compound & symmetry & case & theory & mean atomic volume [A^3/atom] & experimental value \\
\hline
VMoC & P2$_1$/m, No. 11 & - & DFT (PBEsol) & 11.5 & - \\
TiCu2Al & P4/mmm & - & DFT-LDA & 13.0 & TiCu2Al (Fm-3m): volume = 13.66 Å³/atom (diffraction) \\
KLuO2 & R-3m & - & DFT (PBEsol) & 15.1 & - \\
Ag$_3$Pt & P6$_3$/mmc, No. 194 & - & EAM (force field) & 16.1 & - \\
anti-ReO3 copper nitride & - & +1.6% equibiaxial strain in (110) & DFT (r2SCAN) & 13.8 & unstrained Cu3N (Pm-3m): volume = 13.87 Å³/atom (diffraction) \\
Li$_2$CsCl$_2$I & P2$_1$/m, No. 11 & - & DFT (PBEsol) & 30.6 & - \\
Ag2CdPbS2Se2 & Fmm2 & - & AM05 & 26.6 & - \\
AlAuYLi & F$\bar{4}$3m, No. 216 & - & DFT (PBEsol) & 18.0 & - \\
TlPtNb & F$\bar{4}$3m, No. 216 & - & DFT (PBEsol) & 20.3 & - \\
monoclinic gallium oxide & - & -2.4% equibiaxial strain in (100) & DFT (PBEsol) & 10.4 & unstrained Ga2O3 (C2/m): volume = 10.44 Å³/atom (273 K, diffraction) \\
Al$_2$Ni$_3$PdTi$_2$ & P$\bar{4}$m2, No. 115 & - & DFT (r2SCAN) & 13.2 & - \\
SbSeS & Cm, No. 8 & - & HSE06+D3(BJ) & 24.9 & - \\